Calculated properties

| formula | symmetry | system | functional | remark | ionization potential (IP) [eV] | experiment |
|---|---|---|---|---|---|---|
| orthorhombic tin(II) oxide | Pca2₁, no. 29 | 2D form, layer count 1 | vdW-DF | - | 5.19 | SnO (P4/nmm): ionisation energy = 4.65 eV (film, p-type, measured in air, photoelectron spectroscopy in air) |
| Mg2Cd3Se2Te3 | Imm2 | (100) surface, 4.5 Å film | DFT (PBEsol) | - | 5.62 | - |
| tetragonal Ga₂SiS | I4̄2d, no. 122 | (110) face, thickness t = 5.9 Å | r²SCAN+D3(BJ)-ATM | - | 5.24 | - |
| In3Al2Sb5 | I-4m2 | (100) surface, 4.5 Å film | r2SCAN meta-GGA | - | 5.03 | - |
| tetragonal Cs₄TlCl₅ | I4, no. 79 | (110) face, thickness t = 15.1 Å | HSE06 hybrid DFT | - | 5.67 | - |
| orthorhombic cobaltous chromate | Cmcm, no. 63 | (110) face, thickness t = 8.9 Å | r2SCAN meta-GGA | - | 5.28 | - |
| orthorhombic MgCdZnS₃ | Imm2, no. 44 | (010) face, thickness t = 7.9 Å | DFT-LDA | - | 6.36 | - |
| orthorhombic BaMg₂O₃ | Immm, no. 71 | (100) face, thickness t = 8.9 Å | HSE06 hybrid DFT | - | 5.10 | - |
| CdZn2S3 | Imm2 | (100) surface, 9.7 Å film | HISS | - | 7.03 | - |
| CdZn3O4 | I-42m | (100) surface, 7.0 Å film | DFT (PBEsol) | - | 6.42 | - |
| WMo4S4Se6 | Cm | sheet, 2 layers | rVV10 | doubtful | 5.53 | - |
| Ba2AgSi | - | (11-20) film, about 9 Å thick (on the ordered crystal's own axes), with Cu for the outermost Ag | r2SCAN meta-GGA | doubtful: the cells may be in different spin or electronic states, so their differences needn't come from the stated change | 2.45 | - |
| rhombohedral KGdS₂ | R3̄m, no. 166 | (112̄0) face, thickness t = 8.1 Å | HISS | - | 5.44 | - |
| Ga2AlPAs2 | Imm2 | (010) surface, 4.0 Å film | HSE06@PBE | - | 5.83 | - |
| monoclinic VPtSe₄ | C2/m, no. 12 | 2D form, layer count 1 | rVV10 | doubtful: the cells may differ in a second way, such as a distortion that only some of them made, so their differences needn't come from the stated change | 5.01 | - |
| tetragonal zinc monoxide | I4/m, no. 87 | (110) face, thickness t = 17.4 Å | DFT (PBEsol) | - | 5.91 | ZnO (P63mc): ionisation energy = 7.82 eV (photoemission threshold) |
| tetragonal Li₂HOCl | P4mm, no. 99 | 2D form, 2 layers thick | HSE06+D3(BJ) | doubtful | 9.61 | - |
| ceria (ceric oxide) | Fm3̄m, no. 225 | (111) face, thickness t = 15.6 Å | HSEsol | - | 7.31 | CeO2 (Fm-3m): ionisation energy = 7.7 eV (film, (111) face, photoelectron spectroscopy) |
| Rb2AgBiCl6 | I4/m | (100) surface, 11.0 Å film | r2SCAN meta-GGA | - | 5.97 | - |
| trigonal Sr₂CN₂F₂ | P3̄m1, no. 164 | (112̄0) face, thickness t = 8.0 Å | HSE06 hybrid DFT | - | 4.77 | - |
| hexagonal ordered GaTe₀.₅S₀.₅ | P6₃mc, no. 186 | 2D form, 2 layers thick | rSCAN | doubtful | 4.60 | - |
| rhombohedral InSbSnS | R3m, no. 160 | (112̄0) face, thickness t = 7.1 Å | r2SCAN meta-GGA | - | 4.77 | - |
| Bi2Se2Te | - | S substituting for Se (3-fold site) in a sheet, 7.14% S | HSE06 hybrid DFT | doubtful | 5.83 | - |
| WMo₂Se₃Te₃ | - | 2D form | DFT-LDA | doubtful | 5.15 | - |
| Sn₃AsTe₂ | - | slab cut parallel to the (110) plane, about 12 Å thick, orientation given in the ordered crystal's axes, with hafnium in place of the outermost tin | r2SCAN meta-GGA | - | 3.86 | - |
| trigonal KCrOsO₆ | P312, no. 149 | (112̄0) face, thickness t = 7.6 Å | HSEsol | not the ground state; doubtful: this k-mesh is coarse for a metal | 6.56 | - |
| BeHg₄Te₅ | - | slab cut parallel to the (010) plane, about 9 Å thick, orientation given in the ordered crystal's axes, with selenium in place of the outermost tellurium | DFT (PBEsol) | - | 5.24 | - |
| cubic BNbO₄ | F4̄3m, no. 216 | (110) face, thickness t = 13.4 Å | vdW-DF2 | - | 6.95 | - |
| monoclinic indium tribromide | C2/m, no. 12 | 2D form, layer count 1 | HSE06+D3 | - | 8.15 | - |
| orthorhombic CoPTe | Pca2₁, no. 29 | (100) face, thickness t = 5.8 Å | DFT (PBEsol) | - | 4.57 | - |
| rhombohedral Na₃LuCl₆ | R3̄, no. 148 | (101̄0) face, thickness t = 8.1 Å | DFT (PBEsol) | - | 6.93 | - |
| monoclinic ordered Sn₀.₅Ge₀.₅SSe | Cm, no. 8 | 2D form, 4 layers thick | DFT-LDA | doubtful | 5.50 | - |